First-principles data

Within r²SCAN, L12 ScAl3 [Pm-3m] is found to have an E_form of -0.5 eV/atom. When it is measured, the formation enthalpy is -174 kJ/mol (L12 ordered cubic, 300 K).

Within r2SCAN+rVV10, In2Fe2S5 [P2/c, no. 13] is found to have an E_form of -0.6 eV/atom.